| Compound | Symmetry | Functional | r2SCAN-calculated K_Reuss at 300 K [GPa] | observed |
|---|---|---|---|---|
| corundum (Al2O3) | - | r²SCAN, Reuss's bound at 300 K | 246.8 | bulk modulus = 254 GPa |
| AgAl2CuS4 | I-4 | r²SCAN, Reuss's bound at 300 K | 75.9 | - |
| Sc7HfO4N4 | P4/mmm | r²SCAN, Reuss's bound at 300 K | 204.0 | - |
| Al4Nb3O16Ta | P2 | r²SCAN, Reuss's bound at 300 K | 246.0 | - |
| Cu4O5Pd | P42/m | r²SCAN, Reuss's bound at 300 K | 155.4 | - |
| K2Se3Sn2 | P213 | r²SCAN, Reuss's bound at 300 K | 17.0 | - |
| orthorhombic-I HfO2 | Pbca | r²SCAN, Reuss's bound at 300 K | 233.9 | bulk modulus = 220 GPa (at room temperature, by x-ray diffraction under pressure) |
| N2TiV | I41/amd | r²SCAN, Reuss's bound at 300 K | 266.8 | - |